## Zr3Pt in Pm-3n, on the lattice of Ti3Pt
PBEsol results
electron-phonon resistivity at 300 K: 30.8 μΩ·cm

## 2H-VSe2
r2SCAN+rVV10 results
remark: without LO-TO splitting
highest Γ-point phonon frequency: 357 cm-1

## CdGeP2 chalcopyrite
PBEsol results
cell volume per atom: 22.2 Å³ per atom
lab value: volume 22.15 Å³/atom (diffraction)

## HfAuZn2 in F-43m
LDA (VWN) results
near-Fermi-level density of states (DOS, window half-width ≈ 0.2 eV): 0.349 states/eV per atom
mean magnitude of the group velocity on the Fermi surface: 6.749 10⁵ m/s

## ErMnFe4 in F-43m
PET-OMat-S (machine-learned potential) results
min. optical phonon freq. at Γ (imag. as negative): 139.7 cm-1

## CaAlAs in I4/mmm
PBEsol results
remark: without LO-TO splitting
highest Γ-point phonon frequency: 268 cm-1

## Mg5SSe4 in Immm
PBEsol results
cell volume per atom: 19.7 Å³ per atom

## SrSiN2 in I-42d
r2SCAN results
ω_max(Γ) of the simulation cell: 942.9 cm-1

## PbGeSi3 in R3m
HSE06 results
near-Fermi-level density of states (DOS, window half-width ≈ 0.2 eV): 0.103 states/eV per atom

## MgY2Ag in Fm-3m
PBEsol results
cell volume per atom: 24.6 Å³ per atom

## YLu2F3Br6 in C2/m, -1% uniaxial strain along [001]
rVV10 results
E_strained − E_unstrained: 0.306 meV atom⁻¹
axial stress under uniaxial loading (tensile positive): -0.352 GPa

## Ba2SeH2 in I4/mmm
HSE06+BSE results
refractive index at λ = 589 nm from the Bethe–Salpeter equation: 2.492

## Sn2H3Br in Cmcm
rVV10 results
calculated band gap: 0.83 eV

## RuCoAl in Cmcm
PBEsol results
near-Fermi-level density of states (DOS, window half-width ≈ 0.2 eV): 0.914 states/eV per atom
spin polarization near EF: -15.52 %
maximum local spin moment: 1.545 μB

## Cu2SbNS8 in C2
HSE06+D3(BJ) results
min. optical phonon freq. at Γ (imag. as negative): 41.60 cm-1

## inverse Heusler Co2NiGa
r2SCAN+rVV10 results
near-Fermi-level density of states (DOS, window half-width ≈ 0.2 eV): 1.134 states/eV per atom
mean magnitude of the group velocity on the Fermi surface: 2.762 10⁵ m/s
spin polarization near EF: -71.26 %
maximum local spin moment: 2.048 μB

## CsRbLi2Se2 in P4mm, on the lattice of CsRbLi2S2
evGW0@PBEsol results
calculated lowest direct bandgap: 4.183 eV

## PbZnTe2 in P-4m2
HSE06 results
ΔHf: -0.38 eV per atom

## Li2PdAl in F-43m
LDA results
calculated band gap: 0.00 eV

## CsICl6 in R-3m
PBEsol results
ΔHf: -0.78 eV per atom

## Sc3MgO in Pm-3m, on the lattice of Sc3ZnO
HSE06 results
calculated band gap: 0.00 eV

## Ag2GeS3 in Cc, +1% biaxial strain in the (010) plane
HSE06 results
unit-cell parameter a: 6.874 angstrom
unit-cell edge length b: 12.31 angstrom
lattice constant c: 6.719 angstrom
mass density: 4.658 g/cm³
average nearest-neighbor distance: 2.315 angstrom
shortest Ge–neighbor distance in the first coordination shell: 2.175 angstrom
lab value: unstrained Ag2GeS3 (orthorhombic, Cmc21): density 4.828 g/cm³ (calculated from lattice parameters, X-ray)

## C2Cl4S2 in P2_1/c, at 6 GPa
optB88-vdW results
min. optical phonon freq. at Γ (imag. as negative): 68.19 cm-1

## Hg4STe3 in R3m
PET-OMAD-S (machine-learned potential) results
isotropic shear modulus μ (Hill approximation): 11.42 GPa
Hill Young's modulus EH: 31.45 GPa
stiffness matrix element C11: 61.48 GPa
stiffness matrix element C12: 32.60 GPa
stiffness matrix element C13: 30.99 GPa
stiffness matrix element C33: 70.98 GPa